Calculated properties

| compound | space group | case | functional | atomic volume [Å³/atom] | experimental value |
|---|---|---|---|---|---|
| Zn2Rb2H4ClF | I4/mmm, no. 139 | - | DFT-PBEsol | 15 | - |
| CIN | R3m | at 1 GPa | PET-MAD-S 1.6+D3(BJ) (machine-learned potential) | 23 | - |
| HgSbP | Cm | - | rVV10 | 29 | - |
| LiMgLaPd2 | I-4m2 | +1.6% uniaxial strain along [100] | PET-OMAD-S (machine-learned potential) | 20 | - |
| ordered Ba0.5Sr0.5Si2 | F-43m, no. 216 | - | DFT-HSE06 | 24 | - |
| TiHf3CN3 | Pm-3m, no. 221 | - | OFR2 | 11 | - |
| Bi2Si2O7 | C2/m, no. 12 | at a pressure of 12 GPa | DFT-r2SCAN | 12 | - |
| strontium carbonate | R32, no. 155 | - | MS-PBEl | 15 | SrCO3 (Pnma): volume = 12.84 Å³/atom (diffraction) |
| ordered AlP0.6As0.4 | Imm2, no. 44 | at a pressure of 1 GPa | GFN1-xTB (tight binding) | 21 | - |
| WTa2C2Si | I4mm, no. 107 | - | DFT-PBEsol | 13 | - |
| Au2Pt | C2/m, no. 12 | uniaxial strain ε = +2.4% along [100] | CHGNet 0.3.0 (machine-learned potential) | 17 | - |
| chalcopyrite silver aluminum selenide | I-42d, no. 122 | - | DFT (LDA) | 23 | volume = 23.83 Å³/atom (diffraction) |